compound  symmetry  case  method  volume [Å³ per atom]  measured
Fe5B2Si  I4/mcm, tetragonal  +1.6% [100] uniaxial strain  MACE-MPA-0 (machine-learned potential)  10  -
Ca6Sr  R-3, rhombohedral  -  DFT-HSE06  46  -
USi3  Pm-3m  +0.5% biaxial strain in the (001) plane  DFT-HSE06  16  unstrained USi3 (Pm-3m): volume = 16.36 Å³/atom (diffraction)
AuAg  I41/amd  started as I41/amd  BEEF-vdW  19  -